First-principles data

[GW (G0W0 from LDA)] rhombohedral potassium niobate [R3m], +2% biaxial strain in the (10-10) plane: calculated minimum direct energy gap = 4.646 eV
[r²SCAN] BaRuSbO6 [P312]: absorption edge at α = 10 μm⁻¹ = 2.498 eV, reflectivity at 589 nm = 19.37 %, refractive index at 589 nm = 2.571, imaginary refractive index (589 nm) = 0.048, refractive index at 193 nm = 2.063, imaginary refractive index (193 nm) = 1.182
[rVV10] C10H4Br2N4S4 [P2_1/c], at 4 GPa (remark: without LO-TO splitting): highest-frequency Γ mode without LO–TO splitting = 3195 1/cm
[HSE] Ba2 Ni1 Pt1 Se6 [P-3m1]: near-Fermi-level density of states (DOS, window half-width ≈ 0.2 eV) = 0.135 states/eV per atom
[r²SCAN] InGa3N3Sb [Cm]: average nearest-neighbor distance at the 3-coordinate Ga site = 1.932 Å
[SCAN+rVV10] CBr4 (carbon tetrabromide) [I-42m], at 2 GPa: hole effective mass (harmonic mean over directions) = 1.099 m_e
[rVV10] Ta4TiSSe9 [R3m]: mean atomic volume = 23 Å^3/atom
[GGA-PBEsol] Au3 Pd1 Sr4 [Pmm2], +1.5% uniaxial strain along [001], other dimensions held: total energy per atom referenced to zero strain = 1.240 meV per atom, tension-positive uniaxial stress = 0.997 GPa
[HSE] Pb2 S6 Sn3 Zn1 [C2/m] (remark: doubtful: it includes the strain energy of another functional's geometry): heat of formation = -0.4 eV/atom
[GAM] U3Si (triuranium silicide) [I4/mcm], +1.2% biaxial strain in the (100) plane: near-Fermi-level density of states (DOS, window half-width ≈ 0.2 eV) = 2.574 states/eV per atom
[HSE] Ag2 Al5 Ti1 [I4/mmm]: near-Fermi-level density of states (DOS, window half-width ≈ 0.2 eV) = 0.193 states/eV per atom, Hill shear modulus = 52.78 GPa, Hill Young's modulus EH = 134.4 GPa, elastic stiffness coefficient c11 = 179.1 GPa, elastic stiffness coefficient c12 = 70.55 GPa, elastic stiffness coefficient c13 = 78.47 GPa
[r²SCAN] MgCu2-type ZrFe2: mean atomic volume = 15 Å^3/atom; vs expt.: volume 14.83 Å³/atom (diffraction)